Simulation summary

Within DFT (PBEsol), KGeI₃ (potassium germanium iodide) (Pm3̄m, no. 221) is found to have a Poisson's ratio (Voigt–Reuss–Hill average) of 0.272, an aggregate compressional wave velocity V_P of 2.966 km/s, a polycrystalline transverse sound velocity of 1.661 km/s and a Debye characteristic temperature from elastic data of 161.3 K. Within DFT (PBEsol), SrSnO₃ (strontium stannate) (Pm3̄m, no. 221) (lattice parameters set to SrRuO₃ values) is found to have a Poisson's ratio (Voigt–Reuss–Hill average) of 0.293, an aggregate compressional wave velocity V_P of 7.764 km/s, a polycrystalline transverse sound velocity of 4.197 km/s and a Debye characteristic temperature from elastic data of 609.6 K. L12 Pt₃Ga was studied in BLYP, where its Poisson's ratio (Voigt–Reuss–Hill average) equals 0.363, its aggregate compressional wave velocity V_P equals 3.799 km/s, its polycrystalline transverse sound velocity equals 1.761 km/s and its Debye characteristic temperature from elastic data equals 232.6 K. rock-salt lithium chloride (Fm3̄m, no. 225) was studied in SCAN, where its Poisson's ratio (Voigt–Reuss–Hill average) equals 0.224, its aggregate compressional wave velocity V_P equals 5.790 km/s, its polycrystalline transverse sound velocity equals 3.453 km/s and its Debye characteristic temperature from elastic data equals 445.2 K. Measurements on it find a Poisson's ratio of 0.217 (rock salt, 300 K, Hill average of single-crystal constants, ultrasonic pulse), a longitudinal speed of sound of 5.26 km/s (298 K), a transverse speed of sound of 3.058 km/s (NaCl structure, polycrystal, derived from elastic constants and density, VRH average) and a Debye temperature of 422 K (calorimetric, limit T to 0 K). Within DFT (LDA), 3C-elemental silver is found to have a Poisson's ratio (Voigt–Reuss–Hill average) of 0.369, an aggregate compressional wave velocity V_P of 4.066 km/s, a polycrystalline transverse sound velocity of 1.851 km/s and a Debye characteristic temperature from elastic data of 245.6 K. As measured, Ag (Fm-3m) has a Poisson's ratio of 0.367 (isotropic), a longitudinal speed of sound of 3650 m/s (298 K), a transverse speed of sound of 1.61 km/s (isotropic) and a Debye temperature of 225 K (fcc). rock-salt lead(II) selenide (Fm3̄m, no. 225) was studied in DFT (PBE), where its Poisson's ratio (Voigt–Reuss–Hill average) equals 0.256, its aggregate compressional wave velocity V_P equals 3.247 km/s, its polycrystalline transverse sound velocity equals 1.860 km/s and its Debye characteristic temperature from elastic data equals 197.9 K. Experimentally, it has a Poisson's ratio of 0.28, a longitudinal speed of sound of 3220 m/s (NaCl type), a transverse speed of sound of 1.76 km/s (NaCl type) and a Debye temperature of 138 K (cubic, single crystal). Within DFT (r2SCAN), OsO₃ (osmium trioxide) (Pm3̄m, no. 221) is found to have a Poisson's ratio (Voigt–Reuss–Hill average) of 0.288, an aggregate compressional wave velocity V_P of 7.480 km/s, a polycrystalline transverse sound velocity of 4.084 km/s and a Debye characteristic temperature from elastic data of 577.2 K. Within DFT (PBEsol), zinc-blende gallium(III) nitride (F4̄3m, no. 216) is found to have a Poisson's ratio (Voigt–Reuss–Hill average) of 0.264, an empirical-model Hv of 15.96 GPa, an aggregate compressional wave velocity V_P of 7.340 km/s, a polycrystalline transverse sound velocity of 4.159 km/s and a Debye characteristic temperature from elastic data of 612.2 K. In the lab, GaN (F-43m) shows a Knoop hardness of 1830 kgf/mm² (zincblende). In the lab, GaN (P63mc) shows a Poisson's ratio of 0.183 (298 K), a transverse speed of sound of 4.44 km/s (from the single-crystal elastic constants) and a Debye temperature of 600 K (298 K). In the lab, GaN (wurtzite, P63mc) shows a longitudinal speed of sound of 8 km/s. RuSi (ruthenium monosilicide) (P2₁3, no. 198) (lattice parameters set to CoSi values) was studied in DFT (PBE), where its Poisson's ratio (Voigt–Reuss–Hill average) equals 0.335, its aggregate compressional wave velocity V_P equals 8.890 km/s, its polycrystalline transverse sound velocity equals 4.428 km/s and its Debye characteristic temperature from elastic data equals 667.9 K. Within r²SCAN+D4, zinc-blende ZnSe is found to have a Poisson's ratio (Voigt–Reuss–Hill average) of 0.318, an aggregate compressional wave velocity V_P of 4.413 km/s, a polycrystalline transverse sound velocity of 2.278 km/s and a Debye characteristic temperature from elastic data of 269.1 K. Experiment gives ZnSe (F-43m) a Poisson's ratio of 0.29, a longitudinal speed of sound of 4.58 km/s, a transverse speed of sound of 2.46 km/s and a Debye temperature of 273 K (cubic, 300 K). TiPtSi (F-43m) (on the lattice of TiNiSi) was studied in PBE+SOC, where its Poisson's ratio (Voigt–Reuss–Hill average) equals 0.381, its aggregate compressional wave velocity V_P equals 6.506 km/s, its polycrystalline transverse sound velocity equals 2.855 km/s and its Debye characteristic temperature from elastic data equals 394.0 K. SrTe₂ (Pa3̄, no. 205) was studied in DFT (PBE), where its Poisson's ratio (Voigt–Reuss–Hill average) equals 0.380, its aggregate compressional wave velocity V_P equals 2.706 km/s, its polycrystalline transverse sound velocity equals 1.190 km/s and its Debye characteristic temperature from elastic data equals 115.2 K.